cubic vanadium(III) nitride
functional: OFR2
longitudinal sound speed: 9.43 km s⁻¹
transverse speed of sound: 5.14 km s⁻¹
θ_Debye: 828 K
measured: Debye temperature = 420 K (B1, calorimetric, computed per mole of metal atoms, not per mole of all atoms, low-temperature specific heat)

Ti3AlC2 (space group P63/mmc)
functional: PBE+D3
longitudinal sound speed: 9.03 km s⁻¹
transverse speed of sound: 5.64 km s⁻¹
θ_Debye: 800 K
measured: longitudinal speed of sound = 8880 m/s (312 MAX phase), transverse speed of sound = 5.44 km/s (polycrystal, ultrasonic pulse-echo), Debye temperature = 758 K (312 MAX phase, from elastic constants)

BaMn2As2 (space group I4/mmm)
functional: optB86b-vdW
longitudinal sound speed: 4.00 km s⁻¹
transverse speed of sound: 2.33 km s⁻¹
θ_Debye: 275 K
measured: Debye temperature = 246 K (tetragonal ThCr2Si2-type, calorimetric, low-temperature heat capacity)

YAB (yttrium aluminium borate) (space group #155)
functional: revPBE
longitudinal sound speed: 8.94 km s⁻¹
transverse speed of sound: 4.79 km s⁻¹
θ_Debye: 745 K
measured: Debye temperature = 820 K (calorimetric, approximate, from specific heat at 1.5-25 K)

C15 ZrZn₂ (space group #227)
functional: BEEF-vdW
longitudinal sound speed: 5.00 km s⁻¹
transverse speed of sound: 2.89 km s⁻¹
θ_Debye: 371 K
measured: Debye temperature = 327 K (cubic Laves phase, MgCu2 type, polycrystal, calorimetric, at 0 K, zero field)

Ni3S2 (space group R32)
functional: r2SCAN+D4
longitudinal sound speed: 6.06 km s⁻¹
transverse speed of sound: 3.20 km s⁻¹
θ_Debye: 451 K

chromium tetraphosphide (space group #15)
functional: vdW-DF-cx
longitudinal sound speed: 8.35 km s⁻¹
transverse speed of sound: 5.18 km s⁻¹
θ_Debye: 684 K

YGG (space group #230)
functional: rev-vdW-DF2
longitudinal sound speed: 6.92 km s⁻¹
transverse speed of sound: 3.82 km s⁻¹
θ_Debye: 557 K
measured: Debye temperature = 585 K (garnet, from elastic constants)

PdGa (space group P213)
functional: revPBE+D3
longitudinal sound speed: 4.91 km s⁻¹
transverse speed of sound: 2.50 km s⁻¹
θ_Debye: 343 K

LaNiC2 (space group Amm2)
functional: optB88-vdW
longitudinal sound speed: 6.01 km s⁻¹
transverse speed of sound: 3.40 km s⁻¹
θ_Debye: 465 K
measured: Debye temperature = 445 K (orthorhombic Amm2, calorimetric, low-temperature specific heat)

monoclinic zinc tungsten oxide
functional: r2SCAN
longitudinal sound speed: 5.48 km s⁻¹
transverse speed of sound: 2.67 km s⁻¹
θ_Debye: 398 K

fluorite-type lutetium dihydride (space group #225)
functional: BLYP
longitudinal sound speed: 4.26 km s⁻¹
transverse speed of sound: 2.54 km s⁻¹
θ_Debye: 375 K
measured: Debye temperature = 361 K